{"formula": "SiBiTe3", "sg": "P-31m", "xc": "rev-vdW-DF2", "formation energy [eV/atom]": -0.2}
{"formula": "LaMnNP", "sg": "P4/nmm", "case": "neutral P vacancy, 32-atom cell", "xc": "r2SCAN", "DOS within ~0.4 eV of E_F [states/eV per atom]": 0.264, "DOS spin polarization near E_F [%]": 8.32, "total spin moment m_s of the cell [μB]": 17.44, "maximum spin magnetic moment on a single atom [μB]": 2.564}
{"formula": "AgAuPdSn(11-20) surface", "sg": "P3m1", "case": "t_film = 6.2 Å", "xc": "SevenNet-0 (machine-learned potential)", "surface formation energy [J/m²]": 0.6}
{"formula": "GaAl5P4As2", "sg": "Cm", "case": "C substituting for P (site 1 of 4), 8.33% C", "xc": "LDA", "calculated largest E_g near the Fermi energy [eV]": 1.359, "calculated HOMO-LUMO energy gap ΔE_HL [eV]": 0.000}
{"formula": "CoPt5", "sg": "P-62m", "xc": "HISS", "magnetic moment per atom [μB/atom]": 0.8}
{"formula": "Zr6AuAg(100) surface", "sg": "I4/mmm", "case": "t_film = 4.5 Å", "xc": "HSE06", "calculated bandgap [eV]": 0.0}
{"formula": "MgZnGaPN4", "sg": "Pc", "xc": "LDA", "remark": "doubtful: it includes the strain energy of another functional's geometry", "formation energy [eV/atom]": -0.9}
{"formula": "NbMo2S2Se4", "sg": "Cm", "case": "2D sheet, 1 ML", "xc": "HSE12s", "DOS within ~0.2 eV of E_F [states/eV per atom]": 0.394}
{"formula": "HfN", "sg": "P6_3/mmc", "case": "Se_N defect, 1 out of 24", "xc": "PBEsol", "DOS within ~0.4 eV of E_F [states/eV per atom]": 0.256}
{"formula": "NbMoPt4", "sg": "Pmmm", "case": "(110) surface, 6.8 Å film", "xc": "PBEsol", "vacuum work function [eV]": 5.1}
{"formula": "LaAgMo2O8", "sg": "I-4", "xc": "PBEsol", "remark": "doubtful", "electron effective mass m* [mₑ]": 1.54}
{"formula": "In3GaBi4", "sg": "P-43m", "case": "Sn substituting for Ga, 1 in 4", "xc": "PBEsol", "substitution energy [eV]": -0.2}
{"formula": "Zr2Sb", "sg": "I4/mmm", "xc": "HSE06", "DOS within ~0.2 eV of E_F [states/eV per atom]": 0.499}
{"formula": "CuCo2As2O8", "sg": "P-1", "xc": "r2SCAN", "magnetic moment per atom [μB/atom]": 0.5}
{"formula": "Ti2PdN", "sg": "R-3m", "xc": "r²SCAN+D3(BJ)", "V/N [Å³ per atom]": 12}
{"formula": "FePd2Ni5", "sg": "I4/mmm", "case": "(100) surface, 5.5 Å film", "xc": "HSE06", "DOS within ~0.2 eV of E_F [states/eV per atom]": 0.261, "DOS spin polarization near E_F [%]": -4.19, "maximum spin magnetic moment on a single atom [μB]": 3.550}
{"formula": "skutterudite RhAs3", "case": "Co_Rh defect, 1 out of 8", "xc": "mBEEF", "remark": "doubtful: it includes the strain energy of another functional's geometry", "substitution energy [eV]": 0.8}
{"formula": "1T-PdSe2", "sg": "P-3m1", "case": "2D sheet, 4-layer slab", "xc": "r²SCAN+D3(BJ)", "vacuum work function [eV]": 5.3, "observed": "PdSe2 (puckered pentagonal layered, Pbca): work function = 4.88 eV (film, 20 layers, Kelvin probe force microscopy)"}
{"formula": "TlGeSbBr6(11-20) surface", "sg": "P312", "case": "t_film = 3.6 Å", "xc": "r2SCAN", "E_vac − E_VBM [eV]": 6.6}
{"formula": "CaIr2O6(10-11) surface", "sg": "P-31m", "case": "t_film = 6.6 Å", "xc": "HSE06", "remark": "doubtful", "E_vac − E_VBM [eV]": 6.2}
{"formula": "Hf3PtS4Te4", "sg": "P2/m", "case": "sheet, 1 layer", "xc": "r²SCAN+D3(BJ)", "average nearest-neighbor distance [angstrom]": 2.627, "out-of-plane distance between the outermost atoms [angstrom]": 3.653, "lattice parameter along the a axis [angstrom]": 3.761, "lattice parameter b [angstrom]": 12.83}
{"formula": "La2TiN2Te2", "sg": "I4/mmm", "xc": "r2SCAN", "V/N [Å³ per atom]": 22}
{"formula": "Sn4Se5", "sg": "I4/m", "xc": "PBEsol", "V/N [Å³ per atom]": 27}
{"formula": "Zr2NiP2(10-10) surface", "sg": "P6_3/mmc", "case": "t_film = 9.7 Å", "xc": "LDA", "remark": "doubtful: it includes the strain energy of another functional's geometry", "surface formation energy [J/m²]": 2.6}